crystal; space group; case; method; result; observed
intermetallic Mn2Ni2Ga; I4mm; -; r2SCAN meta-GGA; volume 12.8 Å³ per atom; -
Li2HfO3; Immm; -; r2SCAN meta-GGA; formation energy -3.00 eV per atom; Li2HfO3 (monoclinic, C2/c): formation enthalpy = -1774 kJ/mol (298 K)
NaGeO(AsO4); Pnma; -; r2SCAN meta-GGA; formation energy -1.64 eV per atom; -
LiOH·2H2O; P1; -; r2SCAN+rVV10; formation energy -1.25 eV per atom; -
strontium rhodium hydride (Sr2RhH5); P4/nmm; -; HSE06 hybrid DFT; calculated band gap 1.26 eV; -
intermetallic HfZrNi; P4/mbm; -; DFT (PBE); "density 9.97 g/cm³; energy above competing phases 4 meV/atom; cohesive energy 6.12 eV/atom; states at Fermi level 1.08 per eV per atom"; -
nickel manganese oxide (Ni6MnO7); C2/m; -; r2SCAN+U; "largest atomic moment 4.18 μB; magnetisation 0.00 T; lead of parallel spins over the best other order -102 meV per magnetic atom"; -
barium zinc phosphide (Ba2ZnP2); Ibam; -; HSE06 hybrid DFT; "calculated least direct gap 1.43 eV; density 4.67 g/cm³; energy above competing phases -56 meV/atom"; -
PaON; Pnma; treated as non-magnetic; r2SCAN+rVV10; calculated band gap 1.54 eV; -
Ti3Fe9Si4; I4/mmm; -; r2SCAN meta-GGA; magnetic moment 0.25 μB per atom; -
potassium thallium copper chloride (K2Tl4Cu3Cl10); Pmm2; -; r2SCAN meta-GGA; formation energy -1.20 eV per atom; -
antiperovskite Sr3SbN; -; -; r2SCAN meta-GGA; "energy given off on taking up O2 9.21 eV per molecule; mass that the first step takes up as O2 4.0 %"; -
Bi3O4I; P4/mmm; -; r2SCAN+D4; "density 8.91 g/cm³; energy above competing phases 11 meV/atom"; -
BiCuSBr2; Cmcm; -; optB86b-vdW; volume 23.6 Å³ per atom; -
cesium aluminum fluoride (CsAlF4); C2/c; -; DFT (PBE); formation energy -3.31 eV per atom; -
CuFeO2; I-42d; -; r2SCAN+U; magnetic moment 0.00 μB per atom; CuFeO2 (delafossite, rhombohedral, R-3m): saturation moment per atom = 1.25 μB (powder, in a saturating field, 8 K, pulsed-field magnetization)
barium manganese nickel phosphide (BaMn3NiP3); P4/nmm; -; r2SCAN meta-GGA; "energy above competing phases 69 meV/atom; states at Fermi level 0.26 per eV per atom"; -
Li2NiTiO4; I4/mmm; -; r2SCAN+U; volume 8.5 Å³ per atom; -
thallium iron vanadium sulfide (TlFe2VS4); Cm; -; r2SCAN+rVV10; "largest atomic moment 2.85 μB; magnetisation 0.00 T; lead of parallel spins over the best other order -57 meV per magnetic atom"; -
Tl2PdCl4F2; I4/mmm; -; r2SCAN+rVV10; volume 22.8 Å³ per atom; -
cobalt beryllium phosphide (Co3Be2P); P2_12_12_1; -; r2SCAN meta-GGA; magnetic moment 0.36 μB per atom; -
lithium ruthenium oxide (Li3RuO4); I-43m; -; r2SCAN meta-GGA; "density 4.36 g/cm³; energy above competing phases 12 meV/atom; cohesive energy 4.60 eV/atom"; -
praseodymium magnesium germanide (Pr2MgGe2); P4/mbm; -; DFT (PBE); volume 25.2 Å³ per atom; volume = 24.42 Å³/atom (diffraction)
LiReNF5; P-1; -; r2SCAN meta-GGA; formation energy -2.26 eV per atom; -
intermetallic RbCaPd4Tl2; P2/m; -; r2SCAN meta-GGA; volume 25.7 Å³ per atom; -
Cs(PF6)Ne2; Fm-3m; -; r2SCAN0; formation energy -2.50 eV per atom; -
intermetallic ZrOs3; Pm-3m; -; r2SCAN meta-GGA; volume 15.6 Å³ per atom; -
calcium lutetium sulfide (CaLu2S4); Pnma; -; HSE06 hybrid DFT; magnetic moment 0.00 μB per atom; -
Be2MnF6; C2; -; DFT (PBE); formation energy -2.91 eV per atom; -
intermetallic Rb4Sn; Im-3m; -; r2SCAN meta-GGA; "density 2.18 g/cm³; energy above competing phases 120 meV/atom; cohesive energy 1.28 eV/atom; states at Fermi level 0.47 per eV per atom"; -
intermetallic Ta2Fe; I4/mcm; -; r2SCAN meta-GGA; "density 14.73 g/cm³; energy above competing phases 58 meV/atom; cohesive energy 6.87 eV/atom; states at Fermi level 0.80 per eV per atom"; -
beryllium vanadium oxide (BeV2O4); Fd-3m; -; DFT (PBE); magnetic moment 0.00 μB per atom; -